Calculations on ScPt2In (P63/mmc) with PBEsol yield a density of states within about 0.2 eV of the Fermi level of 0.587 states/eV per atom, a shear modulus (Hill average) of 37.97 GPa, a Young's modulus (Hill average) of 105.3 GPa, an elastic constant C11 of 225.5 GPa, an elastic constant C12 of 136.7 GPa and an elastic constant C13 of 113.9 GPa. Calculations on Ca2Zn2In (Immm) with PBEsol yield a density of states within about 0.2 eV of the Fermi level of 0.495 states/eV per atom, a shear modulus (Hill average) of 26.78 GPa, a Young's modulus (Hill average) of 67.27 GPa, a Drude plasma energy (mean over directions) of 4.641 eV, a resistivity times mean free path, ρλ (mean over directions) of 15.27 10⁻¹⁶ Ω m² and a Poisson's ratio (Hill average) of 0.256. Calculations on HfTiGe4 (Amm2) ((001) plane strained biaxially by +2.4%, remaining dimensions unchanged) with PBEsol yield a density of states within about 0.2 eV of the Fermi level of 0.351 states/eV per atom, an energy relative to the unstrained cell of 17.26 meV/atom and a mean in-plane stress, positive in tension of 6.529 GPa. Calculations on Ti3Mo2Pt (P4/mmm) (external pressure of 6 GPa) with HSE06 yield a density of states within about 0.2 eV of the Fermi level of 0.795 states/eV per atom. Calculations on L12 TiRh3 (uniaxially strained by -3% along [111]) with MS2 yield a density of states within about 0.2 eV of the Fermi level of 0.762 states/eV per atom and a mean Fermi velocity of 4.493 10⁵ m/s. With r2SCAN+SOC, we obtain for YRu2In2C (P4/mmm) a density of states within about 0.2 eV of the Fermi level of 0.505 states/eV per atom. With PBEsol, we obtain for alpha-Ti (uniaxially strained by -1% along [0001]) a density of states within about 0.2 eV of the Fermi level of 1.125 states/eV per atom, a mean Fermi velocity of 2.707 10⁵ m/s, a Drude plasma energy (mean over directions) of 4.007 eV, a Drude plasma energy (in the basal plane) of 4.014 eV, a Drude plasma energy (along c) of 3.994 eV and a resistivity times mean free path, ρλ (mean over directions) of 11.18 10⁻¹⁶ Ω m². In the lab, unstrained Ti (P63/mmc) shows a plasma energy of 2.52 eV (Drude fit by eye to infrared optical constants). With TM, we obtain for Pd2CuSn (I4/mmm) (-1.5% (010) biaxial strain) a density of states within about 0.2 eV of the Fermi level of 0.398 states/eV per atom, a mean Fermi velocity of 7.579 10⁵ m/s, an energy relative to the unstrained cell of 4.557 meV/atom and a mean in-plane stress, positive in tension of -2.722 GPa. With SOGGA11, we obtain for CaPdGa2Pb (I4mm) (remark: doubtful: it relaxed to a cell whose proportions differ from the given one's by over 8%) a density of states within about 0.2 eV of the Fermi level of 0.381 states/eV per atom. Calculations on Pd2Cu3 (C2/m) with SG4 yield a density of states within about 0.2 eV of the Fermi level of 0.339 states/eV per atom. With r2SCAN+rVV10, we obtain for TiNb2Mn3 (P4/mmm) (uniaxially strained by +0.5% along [100]) a density of states within about 0.2 eV of the Fermi level of 0.523 states/eV per atom, a spin polarisation near the Fermi level of -47.65 % and a largest spin moment on one atom of 0.542 μB. With LDA, we obtain for Pd8TeS (P-4) a density of states within about 0.2 eV of the Fermi level of 0.489 states/eV per atom. Calculations on YHfIn2 (P4/mmm) with r2SCAN yield a density of states within about 0.2 eV of the Fermi level of 0.744 states/eV per atom, a mean Fermi velocity of 3.756 10⁵ m/s, a Drude plasma energy (mean over directions) of 4.036 eV, a Drude plasma energy (in the basal plane) of 3.705 eV, a Drude plasma energy (along c) of 4.626 eV and a resistivity times mean free path, ρλ (mean over directions) of 15.16 10⁻¹⁶ Ω m². Calculations on Sr2Ru4Ge2AsP (Amm2) ((100) plane strained biaxially by +2%, remaining dimensions unchanged) with HSEsol+SOC (remark: doubtful) yield a density of states within about 0.2 eV of the Fermi level of 0.321 states/eV per atom. Calculations on Ti4C2AsP (P-6m2) (at the lattice parameters of Ti4C2SbP) with r2SCAN yield a density of states within about 0.2 eV of the Fermi level of 0.631 states/eV per atom. With LDA, we obtain for ScHfIrRh (F-43m) a density of states within about 0.2 eV of the Fermi level of 0.643 states/eV per atom and a mean Fermi velocity of 5.023 10⁵ m/s.